Simulation summary

When UAs2 (P4/nmm) is measured, the band gap is 0 eV (a metal, no gap). At the r2SCAN level, uranium diarsenide in Pnma, No. 62 shows a calculated fundamental gap including spin–orbit effects of 0.00 eV.
At the r2SCAN+U level, TlCaCeBr6 in P-31c, No. 163 shows a depth of the other spin channel's band edge below the valence band maximum of 0.80 eV and a spin splitting between the conduction band edges of 0.85 eV.
According to r2SCAN, Au2CuGa in P4/mmm, No. 123 has a CIE L* of 85, an a* value of 3, a b* coordinate in CIELAB colour space of 9 and a CIE 1976 a,b chroma of 9.
According to r2SCAN+U, Sc6NpO12 in R-3, No. 148 has a mean Bader basin volume V_Bader of Sc of 8.6 Å^3, a mean Bader basin volume V_Bader of Np of 13.8 Å^3 and a mean Bader basin volume V_Bader of O of 13.3 Å^3.